FeNbSb (F-43m, cubic) by SevenNet-l3i5 (machine-learned potential) -> lowest zone-centre optic mode frequency (negative when imaginary) 148.1 cm⁻¹
4H-CSi by Tersoff (force field) -> lowest zone-centre optic mode frequency (negative when imaginary) 235.6 cm⁻¹
CdLi2Pb (Fm-3m, cubic) by PBEsol -> lowest zone-centre optic mode frequency (negative when imaginary) 72.75 cm⁻¹
O2Te (P43212, tetragonal) by PBE -> lowest zone-centre optic mode frequency (negative when imaginary) 57.70 cm⁻¹, relative permittivity ε_r (electronic contribution, averaged over directions) 5.603, polarization-averaged long-wavelength refractive index 2.367, extraordinary minus ordinary refractive index 0.151; vs observed: electronic permittivity = 5.38 (alpha, tetragonal paratellurite, single crystal, along c, 300 K, FT-IR reflectance), refractive index = 2.26 (at 633 nm), size of the birefringence = 0.16 (paratellurite, single crystal, at 589 nm)
Co2P (Fm-3m, cubic) by MACE-MPA-0 (machine-learned potential) -> lowest zone-centre optic mode frequency (negative when imaginary) 281.5 cm⁻¹
wurtzite ZnO (P63mc) by Tersoff (force field) -> lowest zone-centre optic mode frequency (negative when imaginary) 115.7 cm⁻¹
Bi2CaMg2 (P-3m1, trigonal), +1% uniaxial strain along [1-100] by r2SCAN -> lowest zone-centre optic mode frequency (negative when imaginary) 58.27 cm⁻¹
cubic BaMoO3, +2% biaxial strain in the (110) plane by MACE-MPA-0 (machine-learned potential) -> lowest zone-centre optic mode frequency (negative when imaginary) 86.80 cm⁻¹
TiSe2, sheet by PW91 -> lowest zone-centre optic mode frequency (negative when imaginary) 105.5 cm⁻¹
As4LaSr2Ta (C2/m, monoclinic) by MACE-MPA-0 (machine-learned potential) -> lowest zone-centre optic mode frequency (negative when imaginary) 24.22 cm⁻¹
rocksalt NTi, -3.6% uniaxial strain along [111] by GFN1-xTB (tight binding) -> lowest zone-centre optic mode frequency (negative when imaginary) 294.7 cm⁻¹
AuBi4PdSb4 (C222, orthorhombic) by MACE-MPA-0 (machine-learned potential) -> lowest zone-centre optic mode frequency (negative when imaginary) 15.98 cm⁻¹
W2SO9 (P4/mmm) by PET-MAD-S 1.6 (machine-learned potential) -> lowest zone-centre optic mode frequency (negative when imaginary) -707.0 cm⁻¹
CCrNZr (R3m, rhombohedral) by PET-OMat-S (machine-learned potential) (remark: not the ground state) -> lowest zone-centre optic mode frequency (negative when imaginary) 150.7 cm⁻¹
ordered In0.5Ga0.25Al0.25Sb (P3m1, trigonal), +2.4% biaxial strain in the (0001) plane, other dimensions held by PBEsol -> lowest zone-centre optic mode frequency (negative when imaginary) 29.05 cm⁻¹
Au7Pd (Fm-3m, cubic) by LDA -> lowest zone-centre optic mode frequency (negative when imaginary) 55.07 cm⁻¹
RuCo3Si8 (Cmmm) by PET-OMat-S (machine-learned potential) -> lowest zone-centre optic mode frequency (negative when imaginary) 80.21 cm⁻¹
CaFe4Ta (F-43m, cubic) by MACE-MPA-0 (machine-learned potential) -> lowest zone-centre optic mode frequency (negative when imaginary) 101.2 cm⁻¹
Li2CuSb (F-43m), +2% biaxial strain in the (001) plane by revPBE -> lowest zone-centre optic mode frequency (negative when imaginary) 106.5 cm⁻¹
cubic double perovskite Ba2BiO6Ta, +0.75% uniaxial strain along [001] by PET-MAD-S 1.6+D3(BJ) (machine-learned potential) -> lowest zone-centre optic mode frequency (negative when imaginary) -145.6 cm⁻¹
Na3AsS4 (I-43m), on the lattice of Na3PS4 by PBEsol -> lowest zone-centre optic mode frequency (negative when imaginary) 80.71 cm⁻¹, relative permittivity ε_r (electronic contribution, averaged over directions) 4.954, polarization-averaged long-wavelength refractive index 2.226, extraordinary minus ordinary refractive index 0.000
HfKLaO6Sc (F-43m, cubic) by MACE-MPA-0 (machine-learned potential) -> lowest zone-centre optic mode frequency (negative when imaginary) -228.6 cm⁻¹
rocksalt ClLi (Fm-3m, cubic), -1% biaxial strain in the (001) plane by r2SCAN -> lowest zone-centre optic mode frequency (negative when imaginary) 171.5 cm⁻¹, relative permittivity ε_r (electronic contribution, averaged over directions) 2.843, polarization-averaged long-wavelength refractive index 1.686, extraordinary minus ordinary refractive index 0.003; vs observed: unstrained ClLi (Fm-3m): electronic permittivity = 2.8 (from n squared); unstrained ClLi (NaCl type, Fm-3m): refractive index = 1.662 (at 589 nm, 291 K)
PdIrSi (P-62m) by PET-OMat-S (machine-learned potential) -> lowest zone-centre optic mode frequency (negative when imaginary) 52.03 cm⁻¹